First-principles data

We ran HSE06 on LuCaSi2 (space group Amm2) (remark: without LO-TO splitting) and found that its top optical phonon is 378 cm-1.
We ran r2SCAN on CuSnSiP3 (space group Cm) and found that its density is 4.192 g/cm³, its mean distance to the nearest neighbour is 2.294 Å, its lattice constant a is 6.682 Å, its lattice constant b is 11.47 Å, its lattice constant c is 6.666 Å and its β of the conventional cell is 109.9 °.
We ran OFR2 on L10 IrTi (under uniaxial strain of -2.4% in the [001] direction) and found that its volume is 15 Å³/atom. When unstrained IrTi (P4/mmm) is measured, the volume is 14.74 Å³/atom (diffraction).
When Ru2BaAsP (space group I4mm) is calculated with HSE06, the elastic constant C33 is 100.8 GPa, the elastic constant C44 is 34.08 GPa, the Poisson's ratio (Hill average) is 0.263, the longitudinal speed of sound in a polycrystal is 4.695 km/s, the transverse speed of sound in a polycrystal is 2.664 km/s and the elastic Debye temperature is 322.9 K.
We ran HSE06 on ordered SrPdGe0.5Si0.5 (space group P4mm) (remark: doubtful: it includes the strain energy of another functional's geometry) and found that its energy of formation is -0.7 eV/atom.
We ran r2SCAN on K2ZnCoH6 (space group P-3m1) and found that its density of states within about 0.2 eV of the Fermi level is 0.139 states/eV per atom, its spin polarisation near the Fermi level is 99.94 %, its shear modulus (Hill average) is 19.29 GPa, its Young's modulus (Hill average) is 47.84 GPa, its elastic constant C11 is 46.39 GPa and its elastic constant C12 is 16.18 GPa.
When Ti3SrBa2O9 (space group Cm) is calculated with r2SCAN, the mean electron mass is 0.87 m_e.
When MgZn4STe4 (space group I-4m2) (+4.5% uniaxial strain along [110]) is calculated with HSEsol, the calculated band gap is 2.0 eV.
When Ge7S2SeTe4 (space group R3m) (+1.6% isotropic strain within the (0001) plane) is calculated with vdW-DF-C09, the mean electron mass is 0.25 m_e.
We ran OFR2 on Sn3In3Au4Sb2 (space group R3m) (+1% (0001) biaxial strain, out-of-plane dimension fixed) and found that its calculated band gap is 0.0 eV.
When AgCu3Ni6Ca2 (space group Imm2) (under uniaxial strain of +0.75% in the [001] direction) is calculated with SOGGA, the density of states within about 0.4 eV of the Fermi level is 1.003 states/eV per atom, the energy relative to the unstrained cell is 0.372 meV/atom and the uniaxial stress, positive in tension is 1.147 GPa.
We ran HSE06 on GeCu3O4 (space group Pc) (using the SnCu3O4 cell parameters) and found that its largest spin moment on one atom is 0.384 μB.